DFT results

crystal & space group & case & method & remark & result & lab value \\
\hline
AlTaO4 & I41md & (110) surface, 6.9 Å film & PET-OMAD-S (machine-learned potential) & - & surface energy 1.30 J/m² & - \\
Nb₂W₃ & I4/mmm & neutral W_Nb, 25-atom host supercell & LAK & - & density of states within about 0.4 eV of the Fermi level 0.487 states/eV per atom & - \\
AgCuIn₄(100) slab & I422 & slab thickness = 10.2 Å & DFT (PBE) & - & work function 3.73 eV & - \\
NaAlSi₂O₆ jadeite & - & - & DFT (PBEsol) & - & lattice constant a 9.468 Å; lattice constant b 8.590 Å; lattice constant c 5.244 Å; density 3.302 g/cm³; mean distance to the nearest neighbour 1.722 Å; β of the conventional cell 107.6 ° & a = 9.428, b = 8.565, c = 5.226 Å (single crystal, single-crystal X-ray diffraction, on the paper's own axes), density = 3.34 g/cm³ (jadeite, specific gravity) \\
ordered Ba₀.₂₅Ca₀.₇₅FCl & I4mm & - & PBE0@PBE & - & calculated band gap 7.86 eV & - \\
ordered MgSn₀.₅Si₀.₅N₂ & I4̄ & neutral Va_Sn, 32-atom simulation cell, with respect to the elemental phases & DFT-LDA & - & formation energy 8.39 eV & - \\
ordered Ba₀.₇₅Sr₀.₂₅ & Fm3̄m & - & r2SCAN meta-GGA & - & volume 62.5 Å³ per atom & - \\
ordered Si₀.₈₇₅Ge₀.₁₂₅ & P4̄3m & - & WC & - & transverse speed of sound in a polycrystal 4.669 km/s; elastic Debye temperature 560.5 K & - \\
MnNiS₂ & R3̄m & - & DFT-LDA & without LO-TO splitting & highest zone-center phonon frequency 299 cm⁻¹ & - \\
orthorhombic PtGe & - & - & DFT-LDA & - & lattice constant a 5.699 Å; lattice constant b 3.670 Å; lattice constant c 6.049 Å; density 14.05 g/cm³; mean distance to the nearest neighbour 2.467 Å; shortest distance between two atoms 2.467 Å & a = 5.732, b = 3.701, c = 6.088 Å (diffraction, on the paper's own axes) \\
Al₂Cl₅F & - & atomically thin sheet & PW91 & doubtful: the cell and its end members may not have kept one structure & energy of mixing from AlCl3 and AlF3 as such sheets 17.66 meV/atom & - \\
MnGa & - & (110)-oriented film, approximately 9 Å thick, {100} in cubic notation & DFT-LDA & - & density of states within about 0.2 eV of the Fermi level 0.657 states/eV per atom; spin polarisation near the Fermi level -7.87 %; largest spin moment on one atom 2.453 μB & - \\
FePtNi₂(110) slab & Pmmm & slab thickness = 4.1 Å & DFT-LDA & - & work function 5.51 eV & - \\
Ag3Zn & Pm-3m & (111) surface, 4.6 Å film & DFT (PBEsol) & - & surface energy 0.95 J/m² & - \\
B2 CsCl(110) slab & - & slab thickness = 11.2 Å & PET-OMAD-S (machine-learned potential) & - & surface energy 0.16 J/m² & - \\
bcc Fe(111) slab & Im3̄m & slab thickness = 5.6 Å & EAM (force field) & - & surface energy 2.00 J/m² & Fe (Im-3m): mean surface energy = 1.95 J/m² (in ultra high vacuum or helium) \\
BaPbSn2O6 & I-42m & (100) surface, 8.8 Å film & DFT (PBE) & - & electron affinity 4.71 eV & - \\
ordered Li₂Si₀.₅Ge₀.₅O₃ & Cm & - & r2SCAN meta-GGA & doubtful: it includes the strain energy of another functional's geometry & formation energy -2.45 eV per atom & - \\
zinc-blende GaN(110) slab & F4̄3m & slab thickness = 6.4 Å & DFT (PBE) & doubtful: it includes the strain energy of another functional's geometry & surface energy 1.72 J/m² & - \\
GaAl₅N₆ & Cm & - & DFT (PBE) & - & lattice constant a 11.49 Å; lattice constant b 3.143 Å; lattice constant c 7.432 Å; density 3.692 g/cm³; mean distance to the nearest neighbour 1.905 Å; mean distance from Ga to its 4 nearest neighbours 1.958 Å & - \\
Ge₂Si & C2/c & - & HSE06@PBE & - & calculated band gap 0.99 eV & - \\
wurtzite HgTe(101̄0) slab & P6₃mc & slab thickness = 15.9 Å & r2SCAN meta-GGA & - & surface energy 0.12 J/m² & - \\
PdSn₄(001) slab & Ccce & slab thickness = 12.8 Å & DFT (PBEsol) & - & surface energy 0.80 J/m² & - \\
AlN & - & (001)-oriented film, around 8 Å in thickness & HSE06@PBE & - & calculated smallest direct gap 4.430 eV & - \\